Computed values

In experiments on LaAg (Pm-3m), the C11 is 60.3 GPa (270 K, elastic constant measurement) and the C12 is 43.2 GPa (270 K, elastic constant measurement).
Q: What does r2SCAN meta-GGA give for CsCl-type LaAg?
A: The density of states within about 0.2 eV of the Fermi energy is 0.844 states/eV per atom, the average vF is 5.283 10⁵ m/s, the G_VRH is 19.39 GPa, the Young's modulus (Voigt–Reuss–Hill average) is 52.06 GPa, the elastic stiffness coefficient c11 is 75.44 GPa and the elastic stiffness coefficient c12 is 45.10 GPa.

Task: estimate the DFT (PBE) result for DyCo2In7 in #139.
Answer: average volume per atom 21.9 Å^3/atom

Q: What does DFT-LDA give for a sheet of CaH2O2?
A: The ionisation energy is 4.95 eV.

Task: estimate the r2SCAN meta-GGA result for ZrNbW2N4 in Pmm2.
Answer: longest N–neighbour distance in the first coordination sphere 2.292 Å

Q: What does MEAM (force field) give for Co3Cu2 in #71 (uniaxially strained by -1.6% along [100])?
A: The total energy per atom referenced to zero strain is 1.736 meV per atom and the tension-positive uniaxial stress is -3.087 GPa.

Q: What does PBE+D3(BJ) give for HfZrCl8 in #2 (-1.2% isotropic strain within the (100) plane)?
A: The average volume per atom is 27.1 Å^3/atom.

Task: estimate the DFT (PBEsol) result for BaSrBi4O12 in #10.
Answer: electron band mass 0.40 m_e

Task: estimate the EAM (force field) result for Ta2Co in #140 (+1% isotropic strain within the (001) plane).
Answer: total energy per atom referenced to zero strain 2.670 meV per atom and direction-averaged in-plane stress σip (positive for tension) 2.733 GPa